Q: What does vdW-DF2 give for P substituting for S in CdHgC4N4S4 (space group I-4) (12.5% P)?
A: The total magnetic moment per cell is 1 Bohr magnetons and the highest spin magnetic moment among all atomic sites is 0.350 Bohr magnetons.

Task: estimate the DFT (PBEsol) result for a lithium atom occupying a zinc lattice site in NaZnP (space group P6_3/mmc) (1 in 8) (remark: doubtful).
Answer: total magnetic moment per cell 0.142 Bohr magnetons and highest spin magnetic moment among all atomic sites 0.021 Bohr magnetons

Task: estimate the mBEEF result for a neutral osmium monovacancy in OsClBr3 (space group Cc) (30-atom cell).
Answer: total magnetic moment per cell 12 Bohr magnetons and highest spin magnetic moment among all atomic sites 1.814 Bohr magnetons

Task: estimate the hybrid DFT (HSE06) result for neutral potassium on the lanthanum site in KLaFe2O6 (space group P4/mmm) (40-atom cell) (remark: doubtful).
Answer: total magnetic moment per cell 30 Bohr magnetons

Task: estimate the vdW-DF2 result for a nickel atom occupying a copper lattice site in copper aluminum ditelluride (space group I-42d) (1 in 8).
Answer: total magnetic moment per cell 1.003 Bohr magnetons and highest spin magnetic moment among all atomic sites 0.586 Bohr magnetons

Task: estimate the hybrid DFT (HSE06) result for a cobalt atom occupying a chromium lattice site in Cu3Au-type CrPt3 (1 in 8) (remark: doubtful).
Answer: total magnetic moment per cell 26.39 Bohr magnetons

Task: estimate the DFT (PBEsol) result for a neutral chlorine self-interstitial in CsClF2 (space group C2/m) (32-atom cell).
Answer: total magnetic moment per cell 1 Bohr magnetons and highest spin magnetic moment among all atomic sites 0.489 Bohr magnetons

Task: estimate the AM05 result for a copper atom occupying a hafnium lattice site in cotunnite hafnium oxide (1 in 16) (remark: doubtful: the moment doesn't fit the electron count, so bands are partly filled on this k-mesh).
Answer: total magnetic moment per cell 2.691 Bohr magnetons and highest spin magnetic moment among all atomic sites 0.744 Bohr magnetons

Task: estimate the r2SCAN+D3(BJ)-ATM result for a neutral P vacancy (site 1 of 4) in InAl4P4Sb (space group R3m) (40-atom cell) (remark: doubtful).
Answer: total magnetic moment per cell 0.330 Bohr magnetons and highest spin magnetic moment among all atomic sites 0.028 Bohr magnetons

Task: estimate the AM05 result for a neutral hydrogen monovacancy in KCuH2 (space group I-42d) (32-atom cell).
Answer: total magnetic moment per cell 0.926 Bohr magnetons and highest spin magnetic moment among all atomic sites 0.179 Bohr magnetons

Q: What does hybrid DFT (HSE06) give for a magnesium atom occupying a sodium lattice site (site 3 of 3) in Na5NpO6 (space group C2/m) (1 in 15)?
A: The total magnetic moment per cell is 1 Bohr magnetons.

Task: estimate the hybrid DFT (HSE06) result for a neutral hafnium self-interstitial in In2HfSe3 (space group P2_1/m) (48-atom cell) (remark: doubtful: the k-mesh, or the interpolation on it, may be too coarse).
Answer: total magnetic moment per cell 2 Bohr magnetons and highest spin magnetic moment among all atomic sites 0.321 Bohr magnetons

Task: estimate the r2SCAN+rVV10 result for a rhenium atom occupying a niobium lattice site in Ba3SrNb2O9 (space group P-3m1) (25% Re).
Answer: total magnetic moment per cell 2 Bohr magnetons

Task: estimate the DFT-LDA result for a tantalum atom occupying a lead lattice site in rock-salt lead selenide (space group Fm-3m) (1 in 16) (remark: doubtful: the moment doesn't fit the electron count, so bands are partly filled on this k-mesh).
Answer: total magnetic moment per cell 1.308 Bohr magnetons and highest spin magnetic moment among all atomic sites 0.969 Bohr magnetons

Task: estimate the hybrid DFT (HSE06) result for a tantalum atom occupying a cadmium lattice site in zinc-blende cadmium telluride (1 in 16).
Answer: total magnetic moment per cell 3 Bohr magnetons and highest spin magnetic moment among all atomic sites 1.321 Bohr magnetons

Q: What does DFT-LDA give for Cu substituting for Mg in Mg2GaPN4 (space group Pmn21) (12.5% Cu)?
A: The total magnetic moment per cell is 1 Bohr magnetons and the highest spin magnetic moment among all atomic sites is 0.425 Bohr magnetons.

Task: estimate the HSE12s result for a titanium atom occupying a chromium lattice site in PdCr2Te4 (space group I4_1/amd) (1 in 8).
Answer: total magnetic moment per cell 20.04 Bohr magnetons and highest spin magnetic moment among all atomic sites 3.434 Bohr magnetons

Q: What does mTASK give for a tungsten atom occupying a nickel lattice site in hexagonal perovskite barium nickelate (1 in 6)?
A: The total magnetic moment per cell is 2 Bohr magnetons and the highest spin magnetic moment among all atomic sites is 0.835 Bohr magnetons.

Q: What does DFT (PBEsol) give for a tellurium atom occupying an iron lattice site in LiLa2FeO6 (space group R-3) (1 in 4) (remark: not the ground state)?
A: The total magnetic moment per cell is 8 Bohr magnetons and the highest spin magnetic moment among all atomic sites is 2.043 Bohr magnetons.

Q: What does DFT (PBEsol) give for a niobium atom occupying a zirconium lattice site (site 2 of 2) in HfZr3O8 (space group I-42m) (1 in 12)?
A: The total magnetic moment per cell is 0.998 Bohr magnetons and the highest spin magnetic moment among all atomic sites is 0.713 Bohr magnetons.

Task: estimate the PBEsol+SOC result for a nickel atom occupying an aluminum lattice site (6-fold site) in andalusite (Al2SiO5) (1 in 8).
Answer: total magnetic moment per cell 0.999 Bohr magnetons, highest spin magnetic moment among all atomic sites 0.767 Bohr magnetons and maximum absolute m_orb over all atomic sites 0.107 Bohr magnetons

Task: estimate the r2SCAN+D3(BJ)-ATM result for H substituting for O (next to 1 Ti) in Ba3ZrTi2O9 (space group Amm2) (1 in 18) (remark: doubtful: the moment doesn't fit the electron count, so bands are partly filled on this k-mesh).
Answer: total magnetic moment per cell 0.874 Bohr magnetons and highest spin magnetic moment among all atomic sites 0.302 Bohr magnetons

Q: What does DFT (PBEsol) give for a vanadium atom occupying a silicon lattice site (next to 1 C) in Si5CGe4 (space group I-4) (1 in 15)?
A: The total magnetic moment per cell is 1 Bohr magnetons and the highest spin magnetic moment among all atomic sites is 0.893 Bohr magnetons.

Task: estimate the mBEEF result for a neutral lithium interstitial in americium oxychloride (space group P4/nmm) (24-atom cell).
Answer: total magnetic moment per cell 49 Bohr magnetons and highest spin magnetic moment among all atomic sites 6.244 Bohr magnetons

Task: estimate the DFT (PBEsol) result for a nitrogen atom occupying an oxygen lattice site (5-fold site) in Sr2CrNbO6 (space group C2/m) (1 in 18) (remark: not the ground state).
Answer: total magnetic moment per cell 8 Bohr magnetons and highest spin magnetic moment among all atomic sites 2.188 Bohr magnetons

Task: estimate the DFT-LDA result for a chromium atom occupying a hafnium lattice site in cubic hafnium(IV) nitride (space group I-43d) (1 in 12).
Answer: total magnetic moment per cell 1.999 Bohr magnetons and highest spin magnetic moment among all atomic sites 1.831 Bohr magnetons

Task: estimate the PBEsol+D3(BJ) result for a neutral K vacancy (next to 2 F and 4 H) in K4H3F (space group I4/mmm) (32-atom cell).
Answer: total magnetic moment per cell 0.998 Bohr magnetons and highest spin magnetic moment among all atomic sites 0.072 Bohr magnetons

Q: What does WC give for a palladium atom occupying a magnesium lattice site in antifluorite dimagnesium carbide (6.25% Pd)?
A: The total magnetic moment per cell is 0.002 Bohr magnetons and the highest spin magnetic moment among all atomic sites is 0.000 Bohr magnetons.

Q: What does DFT (r2SCAN) give for a neutral hydrogen monovacancy in CaZnAsH (space group R-3m) (56-atom cell)?
A: The total magnetic moment per cell is 1 Bohr magnetons and the highest spin magnetic moment among all atomic sites is 0.114 Bohr magnetons.

Task: estimate the BLYP result for inverse trirutile WV2O6.
Answer: total magnetic moment per cell 7.937 Bohr magnetons and highest spin magnetic moment among all atomic sites 1.691 Bohr magnetons
Experimentally, it has an ordered moment of 0.9 μB (for V, neutron powder diffraction).

Q: What does DFT (PBEsol) give for a tin atom occupying an indium lattice site in InAl2NP2 (space group Imm2) (1 in 5) (remark: doubtful)?
A: The total magnetic moment per cell is 0.407 Bohr magnetons and the highest spin magnetic moment among all atomic sites is 0.044 Bohr magnetons.

Task: estimate the DFT (r2SCAN) result for As substituting for O (site 6 of 6) in Sr4Hf3ZrO12 (space group P-1) (1 in 24).
Answer: total magnetic moment per cell 1 Bohr magnetons and highest spin magnetic moment among all atomic sites 0.434 Bohr magnetons